DFT results

- Sr2PbSnO6 (Fm-3m): DFT-PBEsol (remark: without LO-TO splitting) ω<sub>max</sub>(Γ) 769 cm^-1
- WPt (P4/nmm): DFT (LDA) (remark: without LO-TO splitting) ω<sub>max</sub>(Γ) 219 cm^-1
- IrCuAl<sub>6</sub> (P-6m2, No. 187): optB88-vdW (remark: without LO-TO splitting) ω<sub>max</sub>(Γ) 379 cm^-1
- ZnFeO2 (P4/mmm): DFT-PBEsol (remark: without LO-TO splitting) ω<sub>max</sub>(Γ) 369 cm^-1
- NaLiTa2O6 (R3): SevenNet-l3i5 (machine-learned potential) (remark: without LO-TO splitting) ω<sub>max</sub>(Γ) 904 cm^-1
- 2H delafossite CuInO<sub>2</sub>, under +2.4% shear between [11-20] and [0001]: DFT (r2SCAN) (remark: without LO-TO splitting) ω<sub>max</sub>(Γ) 723 cm^-1; vs measured: unstrained CuInO2 (3-layer polytype, R-3m): highest zone-centre phonon 678 cm⁻¹ (powder, Raman)
- ordered Zr<sub>0.5</sub>Ti<sub>0.5</sub>O<sub>2</sub> (P-4m2, No. 115): rigid-ion Morse (force field) (remark: without LO-TO splitting) ω<sub>max</sub>(Γ) 940 cm^-1; vs measured: Zr0.5Ti0.5O2 (alloy, Pbcn): highest zone-centre phonon 799 cm⁻¹ (Raman spectroscopy)
- HfRh3 (Pm-3m): rev-vdW-DF2 (remark: without LO-TO splitting) ω<sub>max</sub>(Γ) 205 cm^-1